DFT results

[GFN1-xTB (tight binding)] MgBe3SeTe3 (R3m), -2.4% uniaxial strain along [0001], other dimensions held (remark: without LO-TO splitting): highest zone-center phonon frequency = 677 cm-1
[r2SCAN meta-GGA] Al2ScInSb4 (I-4), on the lattice of InGaAl2Sb4: theoretical smallest direct gap = 1.407 eV
[GGA-PBEsol] IrRu7 (Fmm2): bulk modulus = 355 GPa
[GGA-PBEsol] Nb2MoAl (P42/mmc), on the lattice of V2MoAl: mean distance to the nearest neighbour = 2.453 Å, mean distance from the Nb site to its 14 nearest neighbours = 2.803 Å
[TPSSh] AlAuS2 (I-42d): volume = 21 Å³/atom
[optB86b-vdW] VNi2AgS4 (P-42m) (remark: doubtful: it includes the strain energy of another functional's geometry): formation energy = -0.6 eV/atom
[HSE06+D3(BJ)] ZnSb2S (R3m): formation energy = -0.3 eV/atom
[AM05] delafossite CoPdO2: density of states within about 0.2 eV of the Fermi level = 0.186 states/eV per atom, mean Fermi velocity = 4.596 10⁵ m/s
[GGA-PBEsol] Al3BN4 (P-43m), at 3 GPa (remark: without LO-TO splitting): highest zone-center phonon frequency = 767 cm-1
[r2SCAN meta-GGA] ordered Cs1.5K0.5Mo0.5W0.5O4 (P3m1) (remark: doubtful): mean electron effective mass = 4.25 m_e
[r2SCAN meta-GGA] La2Pd2PBiO2 (P4mm), at 10 GPa (remark: without LO-TO splitting): highest zone-center phonon frequency = 408 cm-1
[HSE06 hybrid DFT] ZnYAsO (P4/nmm), on the lattice of YZnPO: theoretical band gap = 1.9 eV; vs experiment: unstrained ZnYAsO (P4/nmm): band gap 1.9 eV (optical)
[r2SCAN meta-GGA] KPS (P2_1/m) (remark: doubtful): mean electron effective mass = 0.38 m_e
[GGA-PBEsol] Mg4AgAl (I422): phonon-limited resistivity at 300 K = 10 μΩ cm
[GGA-PBEsol] ordered Sc0.875Al0.125N (Cmmm): bulk modulus = 216 GPa
[TM] Al2CO (P-4m2), +2% biaxial strain in the (001) plane: energy relative to the unstrained cell = 5.813 meV/atom, mean in-plane stress, positive in tension = 4.162 GPa